Task: estimate the PBE+D3(BJ) result for CuAl2S4 in R3m.
Answer: near-Fermi-level density of states (DOS, window half-width ≈ 0.2 eV) 0.240 states/eV per atom

In the lab, bulk Ge2SSe (alloy, Pnma) shows a band gap of 1.28 eV (optical absorption).
Task: estimate the GLLB-SC result for a two-dimensional (2D) nanosheet of orthorhombic Ge<sub>2</sub>SSe in Pmc2<sub>1</sub> (2-layer slab).
Answer: theoretical band gap 1.92 eV

Q: What does PET-OMat-S (machine-learned potential) give for tetragonal CoPdNi in I4mm?
A: The wavenumber of the lowest-lying optical phonon at the Brillouin zone centre (negative if imaginary) is 136.7 cm⁻¹.

Q: What does DFT-LDA give for the (010) surface of LuScAlN3 in Imm2 (9.0 Å film)?
A: The γ<sub>surf</sub> is 1.21 J m⁻².

Q: What does HSE06@PBE give for monoclinic HfPt<sub>2</sub>Se<sub>6</sub> in C2/m?
A: The theoretical smallest direct gap is 1.258 eV.

Task: estimate the r2SCAN meta-GGA result for neutral V<sub>Zn</sub> (site 3 of 5) in rhombohedral Cd<sub>2</sub>Zn<sub>5</sub>O<sub>7</sub> in R3m (42-atom simulation cell).
Answer: net spin magnetic moment per cell 1.998 μ_B and largest single-site spin moment (m<sub>max</sub>) 0.342 μ_B

Measurements on Tl3SbS3 (R3m) find a hole mass of 0.88 m_e (heavy holes, 10 K, from exciton line shapes in wavelength-modulated reflection).
Task: estimate the GGA-PBE result for rhombohedral Tl<sub>3</sub>SbS<sub>3</sub> in R3m.
Answer: directionally averaged hole effective mass (harmonic mean) 0.512 m0

Task: estimate the GGA-PBE result for a (010)-oriented surface of orthorhombic Si<sub>3</sub>Ge<sub>2</sub>Sn in Imm2 (8.1 Å thick hydrogen-passivated film).
Answer: theoretical smallest direct gap 0.887 eV

As measured, Al0.5Ga1.5O3 (alloy, monoclinic beta, C2/m) has a band gap of 5.15 eV (film, XPS energy loss onset).
Task: estimate the HSEsol result for rhombohedral Ga<sub>3</sub>AlO<sub>6</sub> in R3.
Answer: theoretical largest energy gap near the Fermi level 5.192 eV and theoretical ε(lowest unoccupied) − ε(highest occupied) 5.192 eV

In the lab, AlN (phase not stated) shows an electron affinity of 1.9 eV (clean surface, approximate).
Q: What does PBE+D3(BJ) give for a (110)-oriented surface of cubic AlN in F-43m (slab thickness = 9.3 Å)?
A: The electron affinity (EA) is 3.13 eV.

Q: What does Stillinger-Weber (force field) give for monoclinic Zn<sub>2</sub>Cd<sub>2</sub>S<sub>2</sub>SeTe in Pm?
A: The enthalpy of mixing ΔH<sub>mix</sub> from the Pm end members Cd<sub>4</sub>S<sub>2</sub>SeTe and Zn<sub>4</sub>S<sub>2</sub>SeTe is 11.23 meV atom⁻¹.

Task: estimate the r2SCAN+D3(BJ)-ATM result for a (100)-oriented surface of tetragonal Li<sub>2</sub>MgZrO<sub>4</sub> in I-4m2 (slab thickness = 10.5 Å).
Answer: ionization potential 5.43 eV

Q: What does HSE06@PBE give for Mg3SSeTe(11-20) in #156 (slab thickness = 6.4 Å)?
A: The theoretical smallest direct gap is 3.168 eV.

Q: What does PBE+D3(BJ) give for a two-dimensional (2D) nanosheet of tetragonal SnGeS<sub>4</sub> in I4<sub>1</sub>/a (3-layer slab)?
A: The electron effective mass is 0.23 m0.

Task: estimate the PBE+D3(BJ) result for W<sub>Mo</sub> (site 1 of 4) in trigonal Mo<sub>4</sub>S<sub>5</sub>Se<sub>3</sub> in P3m1 (on 1 of 12 sublattice sites).
Answer: substitution energy 0.26 eV

Task: estimate the GGA-PBE result for HfTi2N3 in Immm.
Answer: formation energy -1.67 eV/atom

Task: estimate the SevenNet-0+D3(BJ) (machine-learned potential) result for a sheet of MoSeTe in R3m (3 layers).
Answer: energy of cleavage 0.58 J m⁻²

Task: estimate the GGA-PBEsol result for cubic Cs<sub>2</sub>NaFeF<sub>6</sub> in Fm-3m.
Answer: largest single-site spin moment (m<sub>max</sub>) 4.115 μ_B

Q: What does PBE+D3(BJ) give for the (11-20) surface of CdZnSSe in R3m (6.0 Å film)?
A: The electron affinity (EA) is 3.84 eV.

Q: What does HSEsol give for a two-dimensional (2D) nanosheet of monoclinic BiSbSeTe<sub>2</sub> in P2<sub>1</sub>/m (2-layer slab)?
A: The electron affinity (EA) is 4.57 eV.

Q: What does SevenNet-0 (machine-learned potential) give for Zn2Al3 in C2/m?
A: The average volume per atom is 16.2 Å³ per atom.

Q: What does GGA-PBE give for Mo4FeCoB4 in P4/m?
A: The average volume per atom is 10.4 Å³ per atom.

Q: What does GGA-PBEsol give for Fe2CoO3 in I4/mmm (remark: doubtful)?
A: The near-Fermi-level density of states (DOS, window half-width ≈ 0.2 eV) is 0.819 states/eV per atom and the spin polarization near the Fermi level is -88.49 %.

Q: What does r2SCAN meta-GGA give for a (110)-oriented surface of orthorhombic Co<sub>2</sub>PdNi in Pmmm (slab thickness = 4.2 Å) (remark: doubtful: it includes the strain energy of another functional's geometry)?
A: The γ<sub>surf</sub> is 1.82 J m⁻².

Q: What does SCAN give for trigonal Ti<sub>2</sub>HfCN<sub>2</sub> in P3m1?
A: The formation energy is -1.68 eV/atom.

Q: What does GGA-PBEsol give for a (100)-oriented surface of orthorhombic Ti<sub>2</sub>Ni<sub>2</sub>GeSi in Pmn2<sub>1</sub> (slab thickness = 5.5 Å)?
A: The theoretical band gap is 0.00 eV.

Task: estimate the PW91 result for Zn<sub>In</sub> in trigonal Sc<sub>2</sub>InN<sub>3</sub> in P-3m1 (on 1 of 6 sublattice sites) (remark: doubtful: it includes the strain energy of another functional's geometry).
Answer: substitution energy 0.75 eV

Task: estimate the MACE-MPA-0+D3(BJ) (machine-learned potential) result for rhombohedral ScAlIn<sub>2</sub>O<sub>6</sub> in R3.
Answer: bulk modulus B<sub>0</sub> 178 GPa

Task: estimate the r2SCAN+D3(BJ) result for Cl<sub>O</sub> in orthorhombic SnO in Pmn2<sub>1</sub> (on 1 of 16 sublattice sites).
Answer: largest single-site spin moment (m<sub>max</sub>) 0.055 μ_B

Q: What does GGA-PBE give for a (100)-oriented surface of monoclinic TaNbC<sub>2</sub> in C2/m (slab thickness = 22.4 Å)?
A: The γ<sub>surf</sub> is 1.50 J m⁻².

Q: What does r2SCAN meta-GGA give for hexagonal TaWC<sub>2</sub> in P-6m2?
A: The near-Fermi-level density of states (DOS, window half-width ≈ 0.4 eV) is 0.481 states/eV per atom.

Q: What does HSE06 hybrid DFT give for Fe<sub>Mn</sub> in rhombohedral Li<sub>2</sub>MgMn<sub>3</sub>O<sub>8</sub> in R-3m (on 1 of 6 sublattice sites)?
A: The theoretical largest energy gap near the Fermi level is 3.083 eV, the theoretical ε(lowest unoccupied) − ε(highest occupied) is 3.083 eV, the net spin magnetic moment per cell is 17 μ_B and the largest single-site spin moment (m<sub>max</sub>) is 2.689 μ_B.